Computed values

wurtzite InSb (P63mc), (10-10) facet, 15.9 Å slab
functional: HSE06
EA: 3.83 eV
observed: InSb (F-43m): electron affinity 4.59 eV

altaite (PbTe), (110) facet, 11.6 Å slab
functional: revPBE
EA: 4.12 eV
observed: PbTe (Fm-3m): electron affinity 4.6 eV (photoemission)

GeSiP2, sheet
functional: PBE+D3
EA: 4.12 eV

wurtzite MgTe (P63mc), (11-20) surface, 4.6 Å film
functional: PBEsol
EA: 3.06 eV

YAlO3 (R-3c), (11-20) surface, 7.9 Å film
functional: optB88-vdW
EA: 2.55 eV

β-Ga2O3 (C2/m), (100) surface, 17.9 Å film
functional: PBEsol
EA: 4.86 eV
observed: electron affinity 4 eV (single crystal, (100) face, photoemission spectroscopy)

SiGe5C6 (P31m), (10-10) surface, 4.8 Å film
functional: HSE06
EA: 4.68 eV

Al2PAs (Cm), (010) facet, 4.0 Å slab
functional: HSE06+D4
EA: 3.52 eV

HfSiO4 (Cmmm), (010) facet, 16.3 Å slab
functional: MS2
EA: 5.59 eV

arsenopyrite (FeAsS), (010) facet, 5.6 Å slab
functional: PBE
remark: doubtful
EA: 4.66 eV

LiMgN (P42/mmc), (101) facet, 11.5 Å slab
functional: r2SCAN+rVV10
EA: 1.81 eV

Mg3Zn2O5, (100) film, about 13 Å thick ({211} on the underlying cubic axes), with Sn for the outermost Zn
functional: r²SCAN
EA: 4.26 eV

ZrTiO4 (P2/c), (001) facet, 5.1 Å slab
functional: PBEsol
EA: 3.34 eV

Cd2HgS2Se (P3m1), (11-20) facet, 4.3 Å slab
functional: WC
EA: 4.14 eV

Al2O3 (R3m), (11-20) facet, 4.5 Å slab
functional: LDA
EA: 3.89 eV
observed: Al2O3 (phase not stated): electron affinity 1.92 eV

SnS2, point defect Se_S in a sheet, 1-in-24 replacement
functional: revPBE+D3(BJ)
EA: 4.88 eV

Ni2Cl3Br (C2/m), sheet, 2-layer-thick film
functional: LDA
EA: 5.66 eV

As2Se3 (C2/m), sheet, 2-layer-thick film
functional: r2SCAN+D3(BJ)
EA: 4.39 eV

tetragonal ZrO2, (100) facet, 3.6 Å slab
functional: HSE06
EA: 1.99 eV
observed: ZrO2 (phase not stated): electron affinity 2.07 eV

GaAlP2 (R3m), (11-20) facet, 7.7 Å slab
functional: HSE06@PBE
EA: 4.02 eV

zinc-blende CuCl (F-43m), (110) surface, 5.8 Å film
functional: PBE
remark: doubtful: the cells may differ in a second way, such as a distortion that only some of them made, so their differences needn't come from the stated change
EA: 3.81 eV

3R-GaSe, sheet, 1 ML
functional: r2SCAN+D4
EA: 3.48 eV
observed: GaSe (phase not stated): electron affinity 3.35 eV

SrS, (110) film, approximately 8 Å thick, with Sn on the outermost Sr sites
functional: PBE
EA: 4.18 eV

MgLa2TiO6 (R-3), (11-20) facet, 8.4 Å slab
functional: PBEsol
EA: 2.82 eV

Pb3HgSeTe3 (Amm2), (010) surface, 6.1 Å film
functional: PBEsol
EA: 3.94 eV

half-Heusler HfNiSn (F-43m), (110) facet, 4.3 Å slab
functional: PW91
EA: 3.63 eV

Li4PH (I41/a), (001) surface, 15.1 Å film
functional: WC
EA: 2.08 eV

zinc-blende AlAs (F-43m), (110) facet, 16.2 Å slab
functional: PBEsol
EA: 4.39 eV
observed: AlAs (F-43m): electron affinity 3.5 eV (300 K)

Ga2TeSe (R3m), sheet, 3-layer-thick film
functional: LDA
remark: doubtful
EA: 4.86 eV

InGaSeTe (C2), (100) facet, 8.4 Å slab
functional: HSE06@PBE
EA: 3.87 eV

K2NiF4-type Ba2SnO4, (001) facet, 13.3 Å slab
functional: PBEsol
EA: 1.30 eV

Nb2O5 (Pmmn), (010) facet, 19.3 Å slab
functional: PBE
EA: 4.83 eV
observed: Nb2O5 (phase not stated): electron affinity 4.33 eV